- LiV2O4 in P21/m, -1.5% uniaxial strain along [001]: DFT (PBE) volume 10.9 Å³/atom; vs experimental value: unstrained LiV2O4 (Fd-3m): volume 10.00 Å³/atom (295 K, diffraction)